Calculated properties

ordered Cs0.5Rb0.5NaZrO3 [Amm2] was studied in MACE-MPA-0 (machine-learned potential), where its V/N equals 18.1 A^3/atom.
Cu2 P1 [Fm-3m] was studied in DFT-PBEsol, where its V/N equals 13.2 A^3/atom.
Within PET-OMAD-S (machine-learned potential), In3P2 [R-3m] is found to have a V/N of 21.9 A^3/atom.
Al2 C2 La1 [P-3m1] was studied in DFT-PBEsol, where its V/N equals 13.8 A^3/atom.
Within DFT-HSE06, Ga1 Hg2 K1 Se4 [I-4] is found to have a V/N of 30.6 A^3/atom.
Measurements on K1 O1 (Cmce) find a volume of 19.10 Å³/atom (diffraction). Within SCAN, K1 O1 [P-6m2] is found to have a V/N of 18.2 A^3/atom.
Within DFT-r2SCAN, As1 In4 N1 P2 [R3m] (at 6 GPa) is found to have a V/N of 22.1 A^3/atom.
In experiments on C2 Cu1 K1 (P42/mmc), the volume is 22.92 Å³/atom (diffraction). Within HISS+SOC, C2 Cu1 K1 [P4/mmm] is found to have a V/N of 22.7 A^3/atom.
Within SevenNet-l3i5 (machine-learned potential), GaAl2N2P [P3m1] (-2.25% uniaxial strain along [11-20]) is found to have a V/N of 13.5 A^3/atom.
Within DFT-HSE06, Ga2AsSb [P3m1] (+1.2% uniaxial strain along [11-20]) is found to have a V/N of 26.0 A^3/atom.
Experimentally, Ga2 O3 (C2/m) at ambient pressure has a volume of 10.44 Å³/atom (273 K, diffraction). Within DFT-r2SCAN, Ga2 O3 [R-3] (at 9 GPa) is found to have a V/N of 9.7 A^3/atom.
Cs1 Rb1 S1 Zn1 [F-43m] was studied in DFT-PBEsol, where its V/N equals 32.6 A^3/atom.
Within rigid-ion Morse (force field), Sr3Al2O6 [I4/mmm] (+1.6% biaxial strain in the (001) plane) is found to have a V/N of 13.3 A^3/atom.
Ba2 Cu2 In1 [Immm] was studied in r2SCAN+SOC, where its V/N equals 28.2 A^3/atom.
stannite Cu2CdSiTe4 was studied in DFT-PBEsol, where its V/N equals 27.3 A^3/atom.
Ca1 O6 Te1 Zr1 [P312] was studied in optPBE-vdW, where its V/N equals 14.1 A^3/atom.